## RbK2LaBr6 (R3), +1% biaxial strain in the (0001) plane, other dimensions held
r2SCAN meta-GGA results
remark: without LO-TO splitting
maximum zone-center phonon frequency (no LO-TO splitting): 156 1/cm

## Ba3PtO4 (I4/mmm), -1% biaxial strain in the (001) plane
r2SCAN meta-GGA results
energy relative to the unstrained structure: 3.673 meV per atom
mean in-plane stress σ<sub>∥</sub> (positive = tensile): -3.278 GPa

## NiFe<sub>2</sub>W (P4/mmm), P = 7.5 GPa
DFT (PBEsol) results
mean carrier speed at the Fermi energy: 2.750 10⁵ m/s
maximum local spin moment: 0.000 μ_B

## Cu6Zn2N (P4/mmm)
r2SCAN meta-GGA results
density: 8.170 g/cm3
mean distance to the closest neighbouring atom: 2.208 Å
lattice constant a: 3.727 Å
unit cell dimension c: 7.698 Å
mean distance between the Cu site and its first-shell neighbors: 2.453 Å

## Al4NAs3 (Amm2), +1.5% biaxial strain in the (001) plane
GFN1-xTB (tight binding) results
remark: doubtful: it relaxed to a cell whose proportions differ from the given one's by over 8%
energy relative to the unstrained structure: 2.135 meV per atom
mean in-plane stress σ<sub>∥</sub> (positive = tensile): 1.247 GPa

## beryllium telluride (BeTe) (P4<sub>2</sub>/mnm)
r2SCAN meta-GGA results
lowest zone-center optical phonon frequency (negative if imaginary): 23.92 1/cm
isotropic average of the lattice thermal conductivity tensor at 300 K: 26.97 W/m·K
lattice thermal conductivity perpendicular to the c axis at 300 K: 21.25 W/m·K
lattice thermal conductivity parallel to c (300 K): 38.41 W/m·K
isotopically pure lattice thermal conductivity κ<sub>pure</sub> at 300 K, averaged over x, y and z: 32.90 W/m·K

## CuRbS (Cmcm)
r2SCANh results
theoretical VBM–CBM gap: 2.6 eV

## Pb2CGe (P-4m2)
r2SCAN+SOC results
remark: doubtful: it includes the strain energy of another functional's geometry
heat of formation: 1.0 eV/atom

## AlPt (Pmmn)
r2SCAN meta-GGA results
remark: without LO-TO splitting
maximum zone-center phonon frequency (no LO-TO splitting): 337 1/cm

## AlHgSI (P3m1)
rVV10 results
electron band mass: 0.22 m₀

## GeSi5C2 (Amm2)
PET-OMAD-S (machine-learned potential) results
remark: without LO-TO splitting
maximum zone-center phonon frequency (no LO-TO splitting): 641 1/cm

## CdNa<sub>2</sub>SiSe<sub>4</sub> (I-42m)
N12 results
ε<sub>s</sub>: 14

## AuBaF6K (C2), with the lattice vectors of BaAgAuF6
r2SCAN meta-GGA results
remark: without LO-TO splitting
maximum zone-center phonon frequency (no LO-TO splitting): 637 1/cm

## SnIn (P4/mmm)
HSE06 hybrid DFT results
remark: doubtful: it includes the strain energy of another functional's geometry
heat of formation: 0.1 eV/atom

## Al<sub>3</sub>GaBAs<sub>5</sub> (R3m), (0001)-plane biaxial strain: +1.5%
r2SCAN meta-GGA results
energy relative to the unstrained structure: 5.034 meV per atom
mean in-plane stress σ<sub>∥</sub> (positive = tensile): 2.485 GPa

## ordered Ga<sub>2</sub>Te<sub>1.5</sub>Se<sub>1.5</sub> (P1)
DFT-LDA results
electron band mass: 0.17 m₀

## In<sub>2</sub>Ag (P4/nmm)
DFT (PBEsol) results
ρ × λ parallel to the c axis: 14.25 10⁻¹⁶ Ω m²

## NbFeF<sub>6</sub> (Fm-3m), (001)-plane biaxial strain: +1%
DFT (PBEsol) results
remark: without LO-TO splitting
maximum zone-center phonon frequency (no LO-TO splitting): 544 1/cm

## SrCaSi (F-43m)
PET-MAD-S 1.6+D3(BJ) (machine-learned potential) results
polycrystalline shear modulus in the Voigt-Reuss-Hill approximation: 23.73 GPa
isotropic Young's modulus in the Voigt–Reuss–Hill (VRH) scheme: 58.59 GPa
elastic constant C<sub>11</sub>: 85.06 GPa
elastic constant C<sub>12</sub>: 12.68 GPa
elastic constant C<sub>44</sub>: 17.77 GPa
ν (Hill average): 0.235

## WHf<sub>2</sub>N<sub>3</sub> (I4/mmm)
SevenNet-l3i5 (machine-learned potential) results
heat of formation: -1.1 eV/atom

## ordered AlP<sub>0.5</sub>Sb<sub>0.5</sub> (Pmc2<sub>1</sub>)
PET-OMAD-S (machine-learned potential) results
isotropic average of the lattice thermal conductivity tensor at 300 K: 22.39 W/m·K
isotopically pure lattice thermal conductivity κ<sub>pure</sub> at 300 K, averaged over x, y and z: 22.68 W/m·K

## Zn<sub>2</sub>CdBe<sub>2</sub>S<sub>5</sub> (R3m), P = 12 GPa
r2SCAN meta-GGA results
theoretical VBM–CBM gap: 2.5 eV

## hexagonal tungsten carbide
HSE06 hybrid DFT results
DOS near E<sub>F</sub> (about ±0.2 eV): 0.089 states/eV per atom

## cadmium diphosphide (CdP<sub>2</sub>) (I4<sub>1</sub>22)
DFT-LDA results
cell volume per atom: 21 Å^3/atom
measured: CdP2 (Pna21): volume = 23.07 Å³/atom (diffraction)

## PtMo (Pmma), (010)-plane biaxial strain: -1.6%
DFT-LDA results
theoretical VBM–CBM gap: 0.0 eV

## YSc2InN4 (P4mm), +2.25% biaxial strain in the (001) plane
DFT (PBEsol) results
cell volume per atom: 13 Å^3/atom

## CoAg3C6P6 (P-31m)
PET-OMat-S (machine-learned potential) results
remark: doubtful: it relaxed to a cell whose proportions differ from the given one's by over 8%
cell volume per atom: 23 Å^3/atom

## Pb<sub>3</sub>Sn<sub>3</sub>Si<sub>2</sub> (P3m1), (0001)-plane biaxial strain: +0.5%
DFT (PBEsol) results
DOS near E<sub>F</sub> (about ±0.2 eV): 0.224 states/eV per atom
energy relative to the unstrained structure: 0.332 meV per atom
mean in-plane stress σ<sub>∥</sub> (positive = tensile): 0.364 GPa

## ordered BaSe<sub>0.75</sub>Te<sub>0.25</sub> (Pmmm)
r2SCAN meta-GGA results
cell volume per atom: 39 Å^3/atom

## scandium oxysulfide (Sc<sub>2</sub>O<sub>2</sub>S) (P-3m1)
PBEsol on HSE06 bands + SOC results
mean mobility of electrons over crystal directions at 300 K: 61.80 cm² V⁻¹ s⁻¹
300 K electron mobility parallel to the basal plane: 68.07 cm² V⁻¹ s⁻¹
μ<sub>e</sub> along c at 300 K: 49.25 cm² V⁻¹ s⁻¹
hole mobility μ<sub>h</sub> at 300 K (averaged over directions): 25.85 cm² V⁻¹ s⁻¹
basal-plane hole mobility at 300 K: 37.60 cm² V⁻¹ s⁻¹
hole mobility along the c axis at 300 K: 2.346 cm² V⁻¹ s⁻¹

## TiAl3-type Ga<sub>3</sub>Nb, -0.8% uniaxial deformation along [001]
DFT-LDA results
theoretical VBM–CBM gap: 0.0 eV

## Ba<sub>4</sub>N<sub>2</sub>ClI (R-3m)
r2SCAN meta-GGA results
hole eff. mass (directional harmonic avg.): 1.697 m₀